Computed values

formula	space group	system	method	remark	result	lab value
Li$_2$TlCl$_3$	-	(010) surface slab, about 8 Å thick (on the ordered crystal's own axes), with Rb for the outermost Tl	TASK	-	ionization potential (IP) 6.28 eV	-
trigonal BaTaSbO$_6$	P312, trigonal	-	DFT (PBEsol)	-	average electron effective mass 0.56 m_e	-
tetragonal Fe$_5$Co$_3$PdNi	P4mm, tetragonal	-	DFT (PBEsol)	doubtful	magnetic moment per atom 1.97 μB/atom	-
trigonal Pb$_2$SnS$_2$Se	P-3m1, trigonal	substitutional arsenic impurity at the selenium site, 1 in 4	DFT (PBEsol)	doubtful	substitution energy 1.35 eV	-
AgAlS2	P3m1	Na substituting for Ag, 25% Na	mBJ	-	theoretical maximum gap around the Fermi energy 2.967 eV; theoretical ε(lowest unoccupied) − ε(highest occupied) 2.967 eV	undoped AgAlS2 (I-42d): band gap 3.13 eV (single crystal, room-temperature gap)
monoclinic Li$_3$BiO$_4$	P2/c, monoclinic	-	hybrid DFT (HSE06)	doubtful	theoretical maximum gap around the Fermi energy 3.069 eV	-
(010) monoclinic ordered In$_{0.25}$Ga$_{0.25}$Al$_{0.5}$N surface	C2/m, monoclinic	4.5 Å film	DFT (r2SCAN)	-	theoretical E$_g$ 0.00 eV	-
monoclinic Sr$_3$Au$_2$Sn$_3$Pb	Cm, monoclinic	-	SOGGA	-	formation enthalpy -0.62 eV per atom	-
Sr3ZnPtO6	R-3c	-	DFT (r2SCAN)	-	length of lattice vector a 9.601 angstrom; unit-cell edge length c 11.24 angstrom	a = 9.627, c = 11.229 Å (single crystal, 293 K, single-crystal diffraction)
rhombohedral Mg$_2$Cd$_5$Te$_7$	R3m, rhombohedral	substitutional arsenic impurity at the tellurium site (site 6 of 7), 1 in 21	vdW-DF-cx	-	theoretical maximum gap around the Fermi energy 0.815 eV; theoretical ε(lowest unoccupied) − ε(highest occupied) 0.000 eV	-
trigonal MgPb$_2$S$_2$Se	P-3m1, trigonal	-	DFT (r2SCAN)	-	volume 24.5 Å3/atom	-
(10-10) trigonal Sc$_3$As$_2$S surface	P-3m1, trigonal	6.5 Å film	DFT (r2SCAN)	-	work function Φ 3.74 eV	-
(100) tetragonal BeZnSn$_2$As$_4$ surface	I-42m, tetragonal	5.8 Å film	PET-MAD-S 1.6 (machine-learned potential)	-	E$_{surf}$ 0.86 J/m²	-
NbMo3S4Se4	Pmm2	Sb substituting for Se (next to 3 Mo), 1 in 8	r²SCAN+D3(BJ)	-	DOS near E$_F$ (about ±0.4 eV) 0.468 states/eV per atom	-
Hf4AlP	I422	-	MACE-MPA-0 (machine-learned potential)	-	volume 19.0 Å3/atom	-
monoclinic ordered Zr$_{0.5}$Ti$_{0.5}$Se$_2$	P2/m, monoclinic	substitutional magnesium impurity at the titanium site, 1 in 4	r²SCAN+rVV10	-	length of lattice vector a 6.034 angstrom; lattice parameter b 3.712 angstrom; unit-cell edge length c 6.385 angstrom; mean dopant–neighbour distance over the 6 closest atoms 2.711 angstrom; relative change in volume per atom 0.004 %	-
(110) cubic Ti$_2$NbIn surface	Fm-3m, cubic	11.6 Å film	DFT (PBEsol)	-	work function Φ 4.46 eV	-
Ga2Te4Se	C2/m	-	PET-OMAD-S+D3(BJ) (machine-learned potential)	doubtful: the cell and its end members may not have kept one structure	formation energy referenced to the C2/m phases of Ga$_2$Se$_5$ and Ga$_2$Te$_5$ 54.45 meV atom⁻¹	-
triclinic LiCN$_4$H$_2$O	P-1, triclinic	2D form, 2 layers	rVV10	doubtful	harmonic average of the effective mass of holes over crystal directions 7.678 m_e	-
trigonal IrCo$_4$Pt	P-3m1, trigonal	-	DFT (PBEsol)	-	softest optical mode frequency at q = 0 (negative if unstable) 54.20 cm^-1	-
rhombohedral ordered Li$_{0.5}$Na$_{0.5}$PbBr$_3$	R3, rhombohedral	-	DFT (PBEsol)	-	average electron effective mass 0.97 m_e	-
La2NTe	Cccm	neutral N interstitial, 32-atom cell, from the pure elements	r²SCAN+D3(BJ)-ATM	doubtful: it includes the strain energy of another functional's geometry	E$_f$ -2.96 eV	-
Ti2WSi2	P4/mbm	-	AM05	-	theoretical E$_g$ 0.00 eV	-
(001) tetragonal Na$_4$SnSe$_4$ surface	P-42$_1$c, tetragonal	10.9 Å film	hybrid DFT (HSE06)	-	ionization potential (IP) 6.30 eV	-